| crystal | space group | system | method | remark | result | experimental value |
|---|---|---|---|---|---|---|
| YNi2Si2 | I4/mmm | -1% biaxial strain in the (110) plane | DFT-LDA | - | density of states within about 0.2 eV of the Fermi energy 0.599 states/eV per atom; energy difference ΔE with respect to the unstrained lattice 2.389 meV per atom; mean biaxial stress (tension positive) -2.717 GPa | - |
| Ge3Te4 | R-3m, #166 | - | HSE03 | doubtful | density of states within about 0.2 eV of the Fermi energy 0.610 states/eV per atom | - |
| Sc2GeSe | R-3m, #166 | sheared by +1.12% between the [0001] and [1-100] axes | DFT-LDA | - | density of states within about 0.2 eV of the Fermi energy 0.252 states/eV per atom; mean Fermi speed 5.036 10⁵ m/s; energy difference ΔE with respect to the unstrained lattice 0.581 meV per atom; shearing stress 0.854 GPa | - |
| Sc2PSe | P4/mmm, #123 | fixed Sc2AsSe cell | WC | - | density of states within about 0.2 eV of the Fermi energy 0.413 states/eV per atom; mean Fermi speed 6.029 10⁵ m/s | - |
| GaCuHf2 | Fm-3m, #225 | - | r2SCAN+SOC | - | density of states within about 0.2 eV of the Fermi energy 0.305 states/eV per atom | - |
| MgZn3Sc4 | R-3m, #166 | fixed Sc4Zn3Al cell | DFT-LDA | - | density of states within about 0.2 eV of the Fermi energy 1.010 states/eV per atom | - |
| phi-In2Ag | - | - | HSE12 | - | density of states within about 0.2 eV of the Fermi energy 0.304 states/eV per atom | - |
| AlTi2LaC | P4/mmm, #123 | - | WC | - | density of states within about 0.2 eV of the Fermi energy 0.993 states/eV per atom | - |
| Al4InN3As2 | I-4m2, #119 | - | hybrid DFT (HSE06) | - | density of states within about 0.2 eV of the Fermi energy 0.041 states/eV per atom; shear modulus (VRH average) 58.13 GPa; Young's modulus E in the Hill approximation 151.6 GPa; elastic constant C11 226.8 GPa; elastic constant C12 89.12 GPa; elastic constant C13 96.87 GPa | - |
| Al3Au2Sr | P6/mmm, #191 | - | DFT (r2SCAN) | - | density of states within about 0.2 eV of the Fermi energy 0.314 states/eV per atom; direction-averaged Drude plasma frequency 6.115 eV; Drude plasma frequency for light polarized in the basal plane 5.923 eV; bare c-axis plasma frequency ω_p,c 6.484 eV; orientation-averaged ρλ product 13.42 10⁻¹⁶ Ω m²; basal-plane ρλ 13.34 10⁻¹⁶ Ω m² | - |
| InBa3O | Pm-3m, #221 | - | DFT (PBEsol) | - | density of states within about 0.2 eV of the Fermi energy 0.947 states/eV per atom; shear modulus (VRH average) 18.54 GPa; Young's modulus E in the Hill approximation 47.60 GPa; elastic constant C11 58.10 GPa; elastic constant C12 25.98 GPa; elastic constant C44 20.41 GPa | - |
| Sr2CuAg | P4/mmm | - | MS2 | - | density of states within about 0.2 eV of the Fermi energy 0.792 states/eV per atom; mean Fermi speed 4.799 10⁵ m/s | - |
| IrGaGe | F-43m | - | DFT-LDA | - | density of states within about 0.2 eV of the Fermi energy 0.555 states/eV per atom; mean Fermi speed 6.900 10⁵ m/s; shear modulus (VRH average) 18.33 GPa; Young's modulus E in the Hill approximation 52.95 GPa; elastic constant C11 178.6 GPa; elastic constant C12 148.0 GPa | - |
| GaCd2Ag | R3m, #160 | - | r2SCAN+SOC | - | density of states within about 0.2 eV of the Fermi energy 0.283 states/eV per atom; mean Fermi speed 10.34 10⁵ m/s | - |
| SnAuCu | I4/mmm, #139 | +1.5% equibiaxial strain in (001) | MS-PBEl | - | density of states within about 0.2 eV of the Fermi energy 0.290 states/eV per atom; mean biaxial stress (tension positive) 1.500 GPa | - |
| body-centered tetragonal indium | - | uniaxially strained by +1.6% along [110] | optB86b-vdW | - | density of states within about 0.2 eV of the Fermi energy 0.434 states/eV per atom; mean Fermi speed 15.24 10⁵ m/s; direction-averaged Drude plasma frequency 10.15 eV; orientation-averaged ρλ product 7.633 10⁻¹⁶ Ω m² | unstrained In (I4/mmm): plasma energy 10.9 eV (unrestricted Drude plus two-Lorentz fit) |
| TaVSn | Imma | on the lattice of TaVGa | hybrid DFT (HSE06) | - | density of states within about 0.2 eV of the Fermi energy 0.368 states/eV per atom | - |
| PtLaAs | P6_3/mmc, #194 | - | r2SCAN+SOC | doubtful | density of states within about 0.2 eV of the Fermi energy 0.275 states/eV per atom | - |
| CuRhScSi2 | I-4m2, #119 | - | hybrid DFT (HSE06) | - | density of states within about 0.2 eV of the Fermi energy 0.494 states/eV per atom | - |
| InNbTaC | P-3m1, #164 | - | SCAN | - | density of states within about 0.2 eV of the Fermi energy 0.413 states/eV per atom | - |
| Ti2GaN | R-3m | - | hybrid DFT (HSE06) | - | density of states within about 0.2 eV of the Fermi energy 0.294 states/eV per atom; mean Fermi speed 4.350 10⁵ m/s | - |
| Al2Co3Nb | P4/mmm, #123 | pressurized to 20 GPa | DFT (PBEsol) | - | density of states within about 0.2 eV of the Fermi energy 0.463 states/eV per atom | - |
| Al2RuW | Ama2, #40 | - | AM05 | doubtful | density of states within about 0.2 eV of the Fermi energy 0.563 states/eV per atom | - |
| Pb2Hf | P4/nmm, #129 | fixed HfSb2 cell | hybrid DFT (HSE06) | - | density of states within about 0.2 eV of the Fermi energy 0.523 states/eV per atom | - |